{"formula": "MoWGeSi3", "sg": "P4mm", "xc": "DFT-PBE", "heat of formation [eV/atom]": -0.3}
{"formula": "Zn2Mg2S3Te", "sg": "Amm2", "xc": "MACE-MPA-0 (machine-learned potential)", "heat of formation [eV/atom]": -0.9}
{"formula": "Al2B3P5", "sg": "Cm", "xc": "DFT (LDA)", "remark": "doubtful: it includes the strain energy of another functional's geometry", "heat of formation [eV/atom]": -0.3}
{"formula": "YOI", "sg": "P4/nmm", "case": "sheet, 1 layer", "xc": "DFT (LDA)", "heat of formation [eV/atom]": -3.2}
{"formula": "ZrTiO4", "sg": "C2/m", "xc": "MACE-MPA-0+D3(BJ) (machine-learned potential)", "heat of formation [eV/atom]": -3.3, "experiment": "ZrTiO4 (alloy, Pbcn): formation enthalpy = -2024 kJ/mol (298.15 K, oxide-melt solution calorimetry)"}
{"formula": "Ta3Al3C5", "sg": "Cm", "xc": "DFT-PBEsol", "heat of formation [eV/atom]": -0.1}
{"formula": "Mg4InSb", "sg": "R-3m", "xc": "MACE-MPA-0 (machine-learned potential)", "heat of formation [eV/atom]": -0.2}
{"formula": "SnHf2SiO8", "sg": "I-4m2", "xc": "AM05", "remark": "doubtful: it includes the strain energy of another functional's geometry", "heat of formation [eV/atom]": -2.7}
{"formula": "LiOsO3", "sg": "R-3c", "xc": "DFT-PBE", "remark": "doubtful: it includes the strain energy of another functional's geometry", "heat of formation [eV/atom]": -1.4}
{"formula": "BiNbPb4Sc2O12", "sg": "Pmm2", "xc": "SevenNet-0 (machine-learned potential)", "heat of formation [eV/atom]": -1.9}
{"formula": "FeRuSr2O6", "sg": "Fm-3m", "xc": "DFT-PBE", "remark": "not the ground state", "heat of formation [eV/atom]": -1.9}
{"formula": "AuCuSn2", "sg": "P-6m2", "xc": "PET-OMat-S (machine-learned potential)", "heat of formation [eV/atom]": -0.1}